Computed values

crystal, space group, theory, remark, volume [Å³/atom], experiment
ordered Hg0.5Cd0.5Te, "P-4m2, no. 115", SevenNet-l3i5 (machine-learned potential), -, 36.7, -
Nb2W3, "Fmmm, no. 69", MACE-MPA-0 (machine-learned potential), -, 16.8, -
ordered CdSe0.5Te0.5, "P3m1, no. 156", Stillinger-Weber (force field), -, 30.7, -
rock-salt CaSe, Fm-3m, DFT-PBEsol, -, 25.4, -
Pb2SnSeTe2, "P-3m1, no. 164", r2SCAN+rVV10, -, 31.6, -
zincblende magnesium selenide, -, MACE-MPA-0 (machine-learned potential), -, 27.1, -
WSSe, "Cm, no. 8", MACE-MPA-0+D3(BJ) (machine-learned potential), -, 19.1, -
fluorite-type strontium chloride, -, r2SCAN+rVV10+SOC, -, 28.0, volume = 28.30 Å³/atom (diffraction)
BeGeAs2, "R3m, no. 160", DFT-PBEsol, -, 19.7, -
AlGa3O6, Cm, DFT-PBE, -, 10.6, -
MnFeGe4, "I422, no. 97", DFT-PBE, -, 14.6, -
ordered KMgSb0.5As0.5, "Imma, no. 74", DFT-PBEsol, -, 29.0, -
CuAgIn2S4, "Ama2, no. 40", SevenNet-0+D3(BJ) (machine-learned potential), -, 22.6, -
Ag6LiInS4, I222, PET-OMat-S (machine-learned potential), doubtful: it relaxed to a cell whose proportions differ from the given one's by over 8%, 24.5, -
Ga6P5As, C2, MACE-MPA-0 (machine-learned potential), -, 21.3, -
AlB2P2Sb, P3m1, SevenNet-0 (machine-learned potential), -, 16.8, -
SiC7, "P-43m, no. 215", MEAM (force field), -, 5.9, -
Al4As3N, Pm-3m, DFT (r2SCAN), -, 15.9, -
CdPbSTe, "R3m, no. 160", DFT (r2SCAN), -, 27.2, -
zinc-blende ZnTe, -, DFT-PBE, -, 29.5, volume = 28.22 Å³/atom (diffraction)
α-tungsten(VI) oxide, "P4/nmm, no. 129", DFT (r2SCAN), -, 14.0, volume = 13.83 Å³/atom (diffraction)
scandia (Sc2O3), "R-3, no. 148", rigid-ion Morse (force field), -, 12.4, Sc2O3 (Ia-3): volume = 11.80 Å³/atom (diffraction)
CaGaGeH, "P3m1, no. 156", DFT-PBE, -, 18.1, volume = 17.90 Å³/atom (diffraction)
ZrAs2, Pnma, PET-OMat-S (machine-learned potential), -, 19.3, volume = 18.87 Å³/atom (diffraction)